First-principles data

r²SCAN predicts that Sr2Pt7GaP3 (space group I-4m2) has a mean atomic volume of 17.4 Å³ per atom. r²SCAN predicts that orthorhombic AgY₇S₅ (space group Cmcm, no. 63) has a mean atomic volume of 22.9 Å³ per atom. r²SCAN predicts that orthorhombic Co₂VYSb₂ (space group Pmn2₁, no. 31) has a mean atomic volume of 18.4 Å³ per atom. r²SCAN gives Na2CdPdF6 (space group P21/c) a mean atomic volume of 14.3 Å³ per atom. r²SCAN predicts that orthorhombic SnAl₂Pd₈ (space group Immm, no. 71) has a mean atomic volume of 15.4 Å³ per atom. r²SCAN predicts that orthorhombic Ag₈SiS₆ (space group Pmn2₁, no. 31) has a mean atomic volume of 19.9 Å³ per atom. Experiment gives Ag8SiS6 (Pna21) a volume of 19.59 Å³/atom (diffraction). r2SCAN+rVV10 predicts that triclinic Ag₂HBr₄ (space group P1̄, no. 2) has a mean atomic volume of 25.0 Å³ per atom. r²SCAN gives orthorhombic ordered Ga₀.₂₅Al₀.₇₅ (space group Pmmm, no. 47) a mean atomic volume of 16.2 Å³ per atom.